Calculated properties

YCoZn4 (F-43m) by r²SCAN → a 7.146 Å, ρ_calc 7.452 g cm⁻³, nearest-neighbor distance averaged over all atoms 2.654 Å, distance from cobalt to the closest atom in its first coordination shell 2.960 Å, longest center-to-vertex distance in the Co coordination polyhedron 3.094 Å
Cu3GeTe4 (I-42m, tetragonal) by r²SCAN → a 5.932 Å, lattice parameter c 11.90 Å, ρ_calc 6.137 g cm⁻³, nearest-neighbor distance averaged over all atoms 2.557 Å
Cd4Be3S6Se (R3m, rhombohedral) by r²SCAN → a 3.854 Å, lattice parameter c 68.36 Å, ρ_calc 4.237 g cm⁻³, nearest-neighbor distance averaged over all atoms 2.302 Å
V3GaO8 (Cm, monoclinic), ISPIN = 1 by r²SCAN → a 11.83 Å, cell length b 3.676 Å, lattice parameter c 6.438 Å, ρ_calc 4.341 g cm⁻³, nearest-neighbor distance averaged over all atoms 1.790 Å
Pb2HgO2Cl2 (C2/m, monoclinic), ε_biax = -1.2% in the (010) plane by r²SCAN+rVV10 → a 11.65 Å, cell length b 3.961 Å, ρ_calc 7.972 g cm⁻³, nearest-neighbor distance averaged over all atoms 2.418 Å, out-of-plane strain normal to (010) 1.281 %
Y3CoGaS7 (P63), spins ferromagnetic by r²SCAN → a 9.603 Å, lattice parameter c 6.153 Å, ρ_calc 4.189 g cm⁻³, nearest-neighbor distance averaged over all atoms 2.428 Å; vs experiment: Y3CoGaS7 (P63): a = 9.547 Å (powder XRD)
ZnH12TeO9 (R3), at 3 GPa by HSE → a 8.885 Å, lattice parameter c 8.507 Å, ρ_calc 2.990 g cm⁻³, nearest-neighbor distance averaged over all atoms 1.153 Å, average of the 6 shortest interatomic distances from the Zn site 2.097 Å
TaMnNi6 (P4/mmm, tetragonal) by GGA-PBEsol → a 5.060 Å, lattice parameter c 3.560 Å, ρ_calc 10.71 g cm⁻³, nearest-neighbor distance averaged over all atoms 2.510 Å
C6H2F2N2O (P212121, orthorhombic) by r²SCAN+D3(BJ) (remark: doubtful) → a 3.659 Å, lattice parameter c 23.31 Å, average distance from the F site to its first coordination shell 1.334 Å
TiFe4Ir (F-43m, cubic) by GGA-PBEsol → a 6.579 Å, ρ_calc 10.81 g cm⁻³, nearest-neighbor distance averaged over all atoms 2.456 Å, distance from iridium to the closest atom in its first coordination shell 2.728 Å, longest center-to-vertex distance in the Ir coordination polyhedron 2.849 Å
Ir2Rh3Ag (P3m1), +0.75% uniaxial strain along [0001] by r²SCAN → a 2.727 Å, lattice parameter c 13.58 Å, ρ_calc 15.21 g cm⁻³, nearest-neighbor distance averaged over all atoms 2.682 Å, distance from rhodium to the closest atom in its first coordination shell 2.665 Å, longest center-to-vertex distance in the Rh coordination polyhedron 2.892 Å
ZnGa2SnO6 (R3, rhombohedral), +1% strain applied along the [11-20] axis by HSE → a 5.134 Å, lattice parameter c 13.73 Å, ρ_calc 6.623 g cm⁻³, nearest-neighbor distance averaged over all atoms 1.952 Å, distance from zinc to the closest atom in its first coordination shell 2.026 Å, longest center-to-vertex distance in the Zn coordination polyhedron 2.278 Å
HfCr2N (Cmmm, orthorhombic) by r²SCAN (remark: doubtful) → a 4.360 Å
Ge2H6O2S (Cmcm), -0.75% uniaxial strain along [010] by HSE06+D3 → a 7.836 Å, cell length b 9.436 Å, lattice parameter c 8.569 Å, ρ_calc 2.258 g cm⁻³, nearest-neighbor distance averaged over all atoms 1.499 Å, distance from germanium to the closest atom in its first coordination shell 1.515 Å
Mn2Ga5 (P4/mbm, tetragonal), ε_biax = +2.4% in the (110) plane by GGA-PBEsol → a 8.706 Å, lattice parameter c 2.712 Å, ρ_calc 7.413 g cm⁻³, nearest-neighbor distance averaged over all atoms 2.599 Å, distance from gallium to the closest atom in its first coordination shell 2.553 Å, longest center-to-vertex distance in the Ga coordination polyhedron 2.878 Å; vs experiment: unstrained Mn2Ga5 (P4/mbm): a = 8.859, c = 2.709 Å (293 K, diffraction)
V2MnRu3 (P4/mmm, tetragonal) by GGA-PBEsol (remark: not the ground state) → a 2.988 Å, lattice parameter c 8.838 Å, ρ_calc 9.681 g cm⁻³, nearest-neighbor distance averaged over all atoms 2.548 Å
In5GaP5As (P3m1, trigonal) by r²SCAN → a 4.146 Å, lattice parameter c 20.36 Å, ρ_calc 4.786 g cm⁻³, nearest-neighbor distance averaged over all atoms 2.515 Å
Nb2Re2S7Te (Pm) by HSE06+D3 → a 5.526 Å, cell length b 3.204 Å, lattice parameter c 12.89 Å, ρ_calc 6.625 g cm⁻³, nearest-neighbor distance averaged over all atoms 2.407 Å, cell angle beta (conventional cell) 90.23 °
ScFeAl2 (Cmcm, orthorhombic), alternating spin-up and spin-down (001) planes by GGA-PBEsol → a 3.812 Å, cell length b 9.354 Å, lattice parameter c 7.019 Å, ρ_calc 4.107 g cm⁻³, nearest-neighbor distance averaged over all atoms 2.500 Å
Mn2Co3Pt4Ni3 (P2/m, monoclinic), ε_biax = +1.5% in the (001) plane by GGA-PBEsol → a 5.330 Å, cell length b 2.692 Å, lattice parameter c 10.86 Å, ρ_calc 13.67 g cm⁻³, nearest-neighbor distance averaged over all atoms 2.559 Å, distance from nickel to the closest atom in its first coordination shell 2.541 Å
Na2InGaTe4 (Amm2, orthorhombic) by HSE → a 4.396 Å, cell length b 8.807 Å, lattice parameter c 14.98 Å, ρ_calc 4.244 g cm⁻³, nearest-neighbor distance averaged over all atoms 2.780 Å
PtMo2Se2Te4 (P-6m2, hexagonal), ε_biax = -1% in the (0001) plane by r²SCAN+rVV10 → a 3.522 Å, lattice parameter c 21.01 Å, ρ_calc 7.765 g cm⁻³, nearest-neighbor distance averaged over all atoms 2.661 Å, distance from tellurium to the closest atom in its first coordination shell 2.719 Å, longest center-to-vertex distance in the Te coordination polyhedron 2.720 Å
Hf4SnS3Se7 (P3m1, trigonal), +1.6% strain applied along the [1-100] axis by HSE06+D3 → a 3.753 Å, lattice parameter c 31.22 Å, ρ_calc 6.522 g cm⁻³, nearest-neighbor distance averaged over all atoms 2.617 Å, distance from sulfur to the closest atom in its first coordination shell 2.542 Å, longest center-to-vertex distance in the S coordination polyhedron 2.605 Å
Ga2Al2BAs5 (R3m, rhombohedral), -1.2% strain applied along the [0001] axis by HSE → a 3.905 Å, lattice parameter c 47.42 Å, ρ_calc 4.604 g cm⁻³, nearest-neighbor distance averaged over all atoms 2.331 Å, distance from arsenic to the closest atom in its first coordination shell 2.054 Å, longest center-to-vertex distance in the As coordination polyhedron 2.447 Å
NiAs-type TiTe (P63/mmc) by r²SCAN → a 3.706 Å, lattice parameter c 7.176 Å, ρ_calc 6.826 g cm⁻³, nearest-neighbor distance averaged over all atoms 2.792 Å; vs experiment: a = 3.84 Å (hP4)
TaNbCo4Mo2 (P-4m2, tetragonal), ε_biax = +0.5% in the (001) plane by r²SCAN → a 4.248 Å, lattice parameter c 5.931 Å, ρ_calc 10.88 g cm⁻³, nearest-neighbor distance averaged over all atoms 2.583 Å, distance from tantalum to the closest atom in its first coordination shell 2.585 Å, longest center-to-vertex distance in the Ta coordination polyhedron 2.600 Å
Mg2Ga (P-62c, hexagonal) by r²SCAN → a 7.645 Å, lattice parameter c 6.981 Å, ρ_calc 3.337 g cm⁻³, nearest-neighbor distance averaged over all atoms 2.813 Å, min. NN distance for Ga 2.728 Å; vs experiment: a = 7.794, c = 6.893 Å (hexagonal), density 3.25 g/cm³ (single crystal, X-ray density)
Nb4Al (Fmmm, orthorhombic), +0.75% strain applied along the [001] axis by r²SCAN → a 3.396 Å, cell length b 4.431 Å, lattice parameter c 23.36 Å, ρ_calc 7.532 g cm⁻³, nearest-neighbor distance averaged over all atoms 2.791 Å, distance from niobium to the closest atom in its first coordination shell 2.791 Å
Ca2CrSbO6 (C2/m, monoclinic), moments aligned in the same direction by GGA-PBEsol → a 9.405 Å, cell length b 5.455 Å, lattice parameter c 5.485 Å, ρ_calc 5.061 g cm⁻³, nearest-neighbor distance averaged over all atoms 2.042 Å
Ti4NbMo3Fe4 (P2/m, monoclinic), pressure: 4 GPa by r²SCAN → a 5.107 Å, cell length b 5.108 Å, lattice parameter c 6.588 Å, ρ_calc 7.687 g cm⁻³, nearest-neighbor distance averaged over all atoms 2.532 Å, distance from iron to the closest atom in its first coordination shell 2.424 Å
H3Se2 (P1, triclinic), pressure: 2 GPa by HSE06+D3 → a 4.057 Å, cell length b 5.387 Å, lattice parameter c 7.309 Å, ρ_calc 3.491 g cm⁻³, nearest-neighbor distance averaged over all atoms 1.476 Å, distance from selenium to the closest atom in its first coordination shell 1.466 Å
Ir3Co4Rh (P4mm, tetragonal), pressure: 1.5 GPa by r²SCAN → a 2.707 Å, lattice parameter c 13.73 Å, ρ_calc 15.11 g cm⁻³, nearest-neighbor distance averaged over all atoms 2.534 Å, distance from iridium to the closest atom in its first coordination shell 2.589 Å, longest center-to-vertex distance in the Ir coordination polyhedron 2.707 Å